First-principles data

r2SCAN predicts that beta-molybdenum diboride has a cell volume per atom of 9.1 A^3/atom. In experiments on MoB2 (P6/mmm), the volume is 8.14 Å³/atom (diffraction).
PBEsol+DMFT gives intermetallic Zr$_{2}$Al$_{3}$Ni (R$\bar{3}$m) a largest local d moment surviving at long times in the paramagnet of 0.087 μ_B, a largest instantaneous d-electron local moment of 1.023 μ_B and a quasiparticle mass enhancement of 1.063.
r2SCAN gives BrF$_{2}$NaSn (P2$_{1}$/m) an average electron effective mass of 0.75 m0.
MACE-MPA-0 (machine-learned potential) predicts that BaBr$_{2}$H$_{4}$O$_{2}$ (C2/m) (remark: doubtful: it relaxed to a cell whose proportions differ from the given one's by over 8%) has an E$_{form}$ of -1.57 eV/atom. Measurements on BaBr2H4O2 (C2/c) find a formation enthalpy of -1.573 eV/atom (table of standard values taken from Lange's Handbook).
PBEsol predicts that Cu2MnGeS4 (I-42m) has a cell volume per atom of 18.5 A^3/atom.
HSE06 predicts that wolframite-type MgWO4 (P2/c) (-1% uniaxial strain along [010]) has a computed direct band gap of 5.019 eV, an elastic strain energy of 0.619 meV per atom and a uniaxial stress σ (positive in tension) of -1.810 GPa. Experimentally, unstrained MgWO4 (wolframite, P2/c) has a band gap of 4.06 eV (direct, optical absorption).
rVV10 gives C$_{2}$H$_{6}$Zn (P2$_{1}$/c) (at 3 GPa) a computed direct band gap of 4.067 eV.
PBEsol gives In4GaAlN6 (P3) a computed direct band gap of 0.418 eV.
PBEsol predicts that barium indium arsenide (BaIn$_{4}$As$_{2}$) (C2/m) has an E$_{form}$ of -0.29 eV/atom.
PET-OMat-S (machine-learned potential) predicts that intermetallic WCrPd$_{6}$ (Pmm2) has a cell volume per atom of 14.8 A^3/atom.
optB88-vdW gives C$_{5}$H$_{11}$NO$_{2}$ (P2$_{1}$/c) (at 6 GPa) a computed bandgap of 5.69 eV.
rev-vdW-DF2 predicts that BrCoTe (P3m1) (in the RhTeBr lattice) has a computed direct band gap of 0.659 eV.
r2SCAN predicts that intermetallic MnPd$_{2}$Al$_{4}$ (R$\bar{3}$m) (nonmagnetic calculation) has a density of electronic states g(E) within roughly 0.4 eV on either side of the Fermi level of 0.657 states/eV per atom.
HSE06 predicts that post-perovskite CaO$_{3}$Pt (+2.25% shear, axes [100] and [010]) has a computed direct band gap of 3.152 eV.
LDA predicts that NiAs-type PtSn (remark: doubtful: it includes the strain energy of another functional's geometry) has an E$_{form}$ of -0.59 eV/atom. In the lab, PtSn (P63/mmc) shows a formation enthalpy of -0.607 eV per atom (give or take 0.022, at 298 K, by direct calorimetry).
GAM predicts that magnesium lead tin telluride (MgPbSn$_{2}$Te$_{4}$) (Imma) (ordered Imma structure with 62% unlike-atom pairs) has an E$_{form}$ of -0.20 eV/atom.
PBEsol gives fergusonite lutetium niobate (in the DyNbO$_{4}$ lattice) an average nearest-neighbor distance ⟨d$_{NN}$⟩ of 1.955 Å and an average nearest-neighbor distance at the 8-coordinate Lu site of 2.338 Å.
vdW-DF2 predicts that V12Mo2SiGe (Fm-3) has a cell volume per atom of 14.4 A^3/atom.
SG4 gives As$_{2}$In$_{6}$N$_{3}$P (P3m1) (remark: doubtful: it includes the strain energy of another functional's geometry) an E$_{form}$ of 0.15 eV/atom.
HSE06 predicts that C40 chromium disilicide (ε_[11$\bar{2}$0] = +1%, uniaxial) has a lattice parameter c of 6.262 Å, a density of 5.210 g/cm^3, an average nearest-neighbor distance ⟨d$_{NN}$⟩ of 2.435 Å, a minimum first-shell distance around Si of 2.431 Å, a longest Si bond length in the first coordination shell of 2.535 Å and an average strain perpendicular to the loading direction of -0.157 %. Experimentally, unstrained CrSi2 (P6222) has a density of 4.93 g/cm³ (298 K, experimental, not X-ray density). Experimentally, unstrained CrSi2 (hexagonal, P6222) has a = 4.422, c = 6.351 Å.
HSE06 predicts that Hf3Ta2AlC2 (P3m1) has a density of electronic states g(E) within roughly 0.2 eV on either side of the Fermi level of 0.468 states/eV per atom.
r2SCAN-L gives intermetallic YPd$_{2}$Al (P6$_{3}$/mmc) ((0001) plane strained biaxially by +1%) a cell volume per atom of 19.0 A^3/atom.
PBEsol gives titanium ruthenium nickel boride (Ti$_{2}$Ru$_{4}$Ni$_{2}$B) (I4/mmm) a density of 9.359 g/cm^3, an average nearest-neighbor distance ⟨d$_{NN}$⟩ of 2.133 Å, an a of 5.534 Å, a lattice parameter c of 7.280 Å and an average distance from the Ru site to the atoms in its nearest-neighbour shell of 2.028 Å.
r2SCAN+D3(BJ) predicts that C$_{8}$H$_{8}$O$_{2}$Te$_{2}$ (P$\bar{1}$) (at 1.5 GPa) has an a of 3.646 Å, a cell parameter along the b axis of 5.693 Å, a lattice parameter c of 10.17 Å, a density of 3.129 g/cm^3, an average nearest-neighbor distance ⟨d$_{NN}$⟩ of 1.244 Å and a minimum first-shell distance around O of 1.248 Å.